formula & symmetry & case & functional & result & experimental value \\
\hline
monoclinic HfVSeTe3 & Pm & in the unit cell of HfNbSeTe3 & rVV10 & computed band gap 0.00 eV & - \\
triclinic C2H6N10O2 & P-1 & P = 4.5 GPa & r2SCAN+D3(BJ) & volume 7.6 Å³/atom & C2H6N10O2 (P-1) at ambient pressure: volume = 8.77 Å³/atom (298 K, diffraction) \\
trigonal Ce2STeH2 & P-3m1 & - & PBEsol & energy of formation -1.30 eV/atom & - \\
La3Te4 & I-43d & - & LDA & energy of formation -1.64 eV/atom & - \\